LuYTe6 (Amm2)
functional: r2SCAN+rVV10
ΔEf: -1.01 eV/atom

TiCo2Ir (#123)
functional: DFT-r2SCAN
current spin polarization: -56 %
ħω_p (minimum over directions): 4.05 eV
ωp (maximum over directions): 5.11 eV
ρ0λ: 10.8 10⁻¹⁶ Ω m²
product of bulk resistivity and mean free path along the most favourable axis: 7.4 10⁻¹⁶ Ω m²
product of bulk resistivity and mean free path along the least favourable axis: 14.1 10⁻¹⁶ Ω m²

ZrV2O7 (Pa-3)
functional: DFT-r2SCAN
remark: without LO-TO splitting
highest Γ-point phonon frequency: 1046 cm⁻¹
lab value: highest zone-centre phonon 1023 cm⁻¹ (powder, 295 K, Raman)

Na2Zr(BO3)2 (R-3)
functional: DFT-r2SCAN
net magnetization: 0.00 μB/atom

cubic BP, carriers: holes
functional: a thermal average over PBEsol's bands (fitted to HSE06's, with spin-orbit coupling)
hole transport effective mass m*σ from HSE06 bands: 0.440 m_e

LiHf2TiN4 (#119)
functional: PBEsol, quasi-harmonic to first order
direction-averaged linear CTE at 300 K from PBEsol: 9.1 ppm/K
average linear thermal expansion coefficient from 300 to 1000 K calculated with PBEsol: 10.5 ppm/K
thermodynamic Gruneisen parameter γth from PBEsol at T = 300 K: 2.07

CaY2O4 (Fd-3m)
functional: DFT-r2SCAN
net magnetization: 0.00 μB/atom

K2TeS2 (#36)
functional: at 0 K, r2SCAN
largest component of the clamped Pockels tensor: 44.02 pm/V
clamped (n³r)_max: 692.2 pm/V
largest clamped electro-optic figure of merit n³r/ε with ε along the field: 63.31 pm/V